DFT results

Formula & Symmetry & System & lab value & Theory & Remark & Result \\
\hline
TiRhCo2 & P4/mmm & - & - & DFT (r2SCAN) & - & length of lattice vector a 3.635 Å; lattice constant c 3.664 Å; ρ 9.215 g/cm³; ⟨dNN⟩ 2.570 Å; mean separation ⟨d⟩ between cobalt and its 12 closest neighbors 2.577 Å \\
tetragonal GeS2 (germanium disulfide) & #122 & - & a = 5.48, c = 9.14 Å (II); GeS2 (orthorhombic, Fdd2): density 3.01 g/cm³ (298 K) & DFT (r2SCAN) & - & length of lattice vector a 5.679 Å; lattice constant c 9.015 Å; ρ 3.124 g/cm³; ⟨dNN⟩ 2.228 Å; mean separation ⟨d⟩ between germanium and its 4 closest neighbors 2.228 Å \\
monoclinic TaAl2F8 & #12 & - & - & r2SCAN+rVV10 & doubtful: two programs disagree under rVV10 & length of lattice vector a 12.38 Å \\
monoclinic In4SnO8 & #12 & - & - & DFT (r2SCAN) & - & length of lattice vector a 13.21 Å; unit-cell edge length b 3.337 Å; lattice constant c 10.35 Å; ρ 6.268 g/cm³; ⟨dNN⟩ 2.052 Å; angle between the a and c axes of the conventional cell 125.0 ° \\
orthorhombic WRuIrCo & #47 & - & - & DFT (r2SCAN) & - & length of lattice vector a 3.710 Å; unit-cell edge length b 3.755 Å; lattice constant c 3.834 Å; ρ 16.67 g/cm³; ⟨dNN⟩ 2.639 Å \\
AlAs (aluminum arsenide) & - & at p = 1.5 GPa & AlAs (F-43m) at ambient pressure: density 3.79 g/cm³ (298 K); AlAs (zincblende, F-43m) at ambient pressure: a = 5.66 Å (291 K) & DFT-PBEsol & - & length of lattice vector a 5.644 Å; ρ 3.765 g/cm³; ⟨dNN⟩ 2.444 Å; minimum first-shell distance around As 2.444 Å; longest center-to-vertex distance in the As coordination polyhedron 2.444 Å; (V − V0)/V0 -1.967 % \\
cubic antiperovskite Ca3GeO & - & at p = 4 GPa & Ca3GeO (Pm-3m) at ambient pressure: a = 4.728 Å (diffraction) & DFT (r2SCAN) & - & length of lattice vector a 4.619 Å; ρ 3.519 g/cm³; ⟨dNN⟩ 2.501 Å; minimum first-shell distance around O 2.310 Å; longest center-to-vertex distance in the O coordination polyhedron 2.310 Å; (V − V0)/V0 -5.350 % \\
ScBiSbInO6 & R3 & at 8 GPa & - & DFT (r2SCAN) & - & length of lattice vector a 5.742 Å; lattice constant c 13.82 Å; ρ 7.406 g/cm³; ⟨dNN⟩ 2.073 Å; minimum first-shell distance around In 2.094 Å; longest center-to-vertex distance in the In coordination polyhedron 2.195 Å \\
MgHg2S3 & Cc & - & - & hybrid DFT (HSE06) & - & length of lattice vector a 7.137 Å; unit-cell edge length b 12.36 Å; lattice constant c 7.160 Å; ρ 5.825 g/cm³; ⟨dNN⟩ 2.489 Å; angle between the a and c axes of the conventional cell 109.6 ° \\
monoclinic BaSrMgB2S6 & #8 & biaxial ε∥ = -2%, (100) plane & - & DFT (r2SCAN) & - & length of lattice vector a 11.33 Å; unit-cell edge length b 6.276 Å; lattice constant c 7.426 Å; ρ 3.273 g/cm³; ⟨dNN⟩ 2.110 Å; minimum first-shell distance around B 1.799 Å \\
chalcopyrite silver aluminum selenide & - & ε_[001] = +1%, uniaxial & unstrained AgAlSe2 (chalcopyrite, I-42d): a = 5.956, c = 10.75 Å, density 4.99 g/cm³ (298 K) & DFT (r2SCAN) & - & length of lattice vector a 5.979 Å; lattice constant c 11.04 Å; ρ 4.928 g/cm³; ⟨dNN⟩ 2.465 Å; minimum first-shell distance around Ag 2.663 Å; longest center-to-vertex distance in the Ag coordination polyhedron 2.663 Å \\
monoclinic Sc3BiSeTe5 & #8 & biaxial ε∥ = -2%, (100) plane & - & r2SCAN+rVV10 & - & length of lattice vector a 20.82 Å; unit-cell edge length b 4.030 Å; lattice constant c 7.068 Å; ρ 5.975 g/cm³; ⟨dNN⟩ 2.856 Å; minimum first-shell distance around Se 2.846 Å \\
rhombohedral Bi3SbSe2Te4 & #160 & - & - & r2SCAN+D3(BJ) & - & length of lattice vector a 4.284 Å; lattice constant c 60.83 Å; ρ 7.300 g/cm³; ⟨dNN⟩ 3.000 Å \\
monoclinic BeGePAs & #9 & - & - & hybrid DFT (HSE06) & - & length of lattice vector a 7.474 Å; unit-cell edge length b 7.474 Å; lattice constant c 6.481 Å; ρ 4.208 g/cm³; ⟨dNN⟩ 2.230 Å; angle between the a and c axes of the conventional cell 125.2 ° \\
orthorhombic RuGa2 & #70 & at p = 6 GPa & RuGa2 (orthorhombic TiSi2 type, Fddd): a = 8.19, c = 8.712 Å (ceramic, powder XRD, on the paper's own axes) & DFT (r2SCAN) & - & length of lattice vector a 4.677 Å; unit-cell edge length b 8.079 Å; lattice constant c 8.625 Å; ρ 9.804 g/cm³; ⟨dNN⟩ 2.539 Å; minimum first-shell distance around Ru 2.539 Å \\
triclinic I8BrCl3 & #1 & biaxial ε∥ = -2.25%, (100) plane & - & r2SCAN+D3(BJ) & - & length of lattice vector a 7.342 Å; unit-cell edge length b 7.138 Å; lattice constant c 9.372 Å; ρ 4.223 g/cm³; ⟨dNN⟩ 2.661 Å; minimum first-shell distance around I 2.405 Å \\
monoclinic N (nitrogen) & #15 & ε_[001] = -1%, uniaxial & unstrained N2 (cubic, Pa-3): density 1.03 g/cm³ (20 K) & rev-vdW-DF2 & - & length of lattice vector a 6.248 Å; lattice constant c 6.916 Å; ρ 1.103 g/cm³; ⟨dNN⟩ 1.108 Å; minimum first-shell distance around N 1.108 Å; longest center-to-vertex distance in the N coordination polyhedron 1.108 Å \\
rhombohedral MgCN2 (magnesium cyanamide) & #166 & - & a = 3.273, c = 14.128 Å (powder X-ray diffraction) & hybrid DFT (HSE06) & - & length of lattice vector a 3.270 Å; lattice constant c 14.10 Å; ρ 2.454 g/cm³; ⟨dNN⟩ 1.466 Å; minimum first-shell distance around Mg 2.200 Å; longest center-to-vertex distance in the Mg coordination polyhedron 2.200 Å \\
laitakarite (Bi4Se3) & - & - & a = 4.27, c = 39.97 Å (laitakarite type) & r2SCAN+D3(BJ) & - & length of lattice vector a 4.268 Å; lattice constant c 40.78 Å; ρ 8.306 g/cm³; ⟨dNN⟩ 2.946 Å; minimum first-shell distance around Se 2.884 Å; longest center-to-vertex distance in the Se coordination polyhedron 3.084 Å \\
orthorhombic BaSrCu3O5 & #38 & - & - & DFT (r2SCAN) & - & length of lattice vector a 3.667 Å; unit-cell edge length b 3.959 Å; lattice constant c 19.40 Å; ρ 5.844 g/cm³; ⟨dNN⟩ 2.055 Å; minimum first-shell distance around O 1.858 Å \\
rhombohedral Hf2GaC & #166 & - & - & DFT (r2SCAN) & - & length of lattice vector a 3.279 Å; lattice constant c 20.78 Å; ρ 11.30 g/cm³; ⟨dNN⟩ 2.429 Å \\
orthorhombic Pb2HfTiO6 & #44 & at p = 4 GPa & - & DFT-PBEsol & - & length of lattice vector a 5.340 Å; unit-cell edge length b 5.336 Å; lattice constant c 9.526 Å; ρ 9.014 g/cm³; ⟨dNN⟩ 2.035 Å; minimum first-shell distance around O 1.852 Å \\
Pb5Se4Te & I4/mmm & - & - & DFT (r2SCAN) & - & length of lattice vector a 4.427 Å; lattice constant c 31.24 Å; ρ 8.024 g/cm³; ⟨dNN⟩ 3.080 Å \\
tetragonal BaSr2Zn & #99 & - & - & DFT (r2SCAN) & - & length of lattice vector a 4.101 Å; lattice constant c 10.54 Å; ρ 3.539 g/cm³; ⟨dNN⟩ 3.601 Å \\